Computed values

Compound, Space group, System, Theory, Volume per atom [Å3/atom], measured
Al8Nb, "I4/mmm, tetragonal", -, HISS+SOC, 16, -
CdCu2La2Zn, "P-3m1, trigonal", -, r²SCAN, 23, -
ScGa, Pnma, -, MACE-MPA-0 (machine-learned potential), 20, ScGa (Cmcm): volume 19.98 Å³/atom (diffraction)
As3In4SbSn4, "P-43m, cubic", -, PBEsol, 29, -
C5FeO5, "C2/c, monoclinic", -, r2SCAN+D3(BJ), 15, volume 16.01 Å³/atom (diffraction)
B1 PbS, -, -, WC, 26, "volume 25.98 Å³/atom (200 K, diffraction)"
Al7As2P5, "I-4m2, tetragonal", -, r²SCAN, 21, -
GeRh5, "C2/m, monoclinic", at 6 GPa, SevenNet-l3i5 (machine-learned potential), 14, -
As2Ga2InP, "P3m1, trigonal", -1.5% (0001) biaxial strain, PBEsol, 23, -
C2CdZr3, "P6_3/mmc, hexagonal", -, PET-OMat-S (machine-learned potential), 17, -
wurtzite AsIn, "P6_3mc, hexagonal", +1.6% (10-10) biaxial strain, r²SCAN, 29, unstrained AsIn (F-43m): volume 27.79 Å³/atom (diffraction)
AlBi2IS4, "C2/m, monoclinic", -, PET-MAD-S 1.6 (machine-learned potential), 26, -